First-principles data

DD-RSH-CAM run on CsRbPb2Br6 in P4/mmm, applied [110]–[001] shear of +1.2% (remark: doubtful: the k-points may have missed a band edge, or a crossing of bands) finished: calculated band gap = 2.9 eV
SevenNet-l3i5 (machine-learned potential) run on BaSrCo4P8 in P4/mmm, biaxially strained by +1% in the (001) plane finished: energy relative to the unstrained cell = 1.752 meV/atom, mean in-plane stress, positive in tension = 1.645 GPa
HSE run on Cs2LiSbCl6 in Fm-3m finished: volume = 30 Å³ per atom
PBEsol+SOC run on UGe2 in Cmmm, biaxially strained by +4.5% in the (100) plane finished: magnetic moment = 0.5 μB per atom; vs observed: unstrained UGe2 (orthorhombic, ferromagnetic, Cmmm): saturation moment per atom 0.4667 μB
BEEF-vdW run on NbSe2 in P63mc, -0.5% uniaxial strain along [11-20] finished: density of states within about 0.4 eV of the Fermi level = 0.745 states/eV per atom
revTPSS run on K2CdGeSe3S in Cm finished: calculated band gap = 2.2 eV
r2SCAN+D3(BJ) run on CO2 phase III, P = 2 GPa finished: calculated band gap = 7.4 eV
GW (G0W0@r2SCAN) run on Cd3S2Se in P6_3mc, P = 2 GPa finished: onset of strong absorption (10 per μm) = 3.564 eV, reflectance at 589 nm = 19.36 %, refractive index at 589 nm = 2.569, extinction coefficient at 589 nm = 0.076, refractive index at 193 nm = 2.421, extinction coefficient at 193 nm = 1.300